DFT results

[PET-OMAD-S (machine-learned potential)] CdIn2S4 (I-4): compression modulus = 30 GPa [lab value: CdIn2S4 (Fd-3m): bulk modulus = 78 GPa (powder, high-pressure X-ray diffraction)]
[DFT (PBEsol)] LaNiGe (#129): heat of formation = -0.72 eV/atom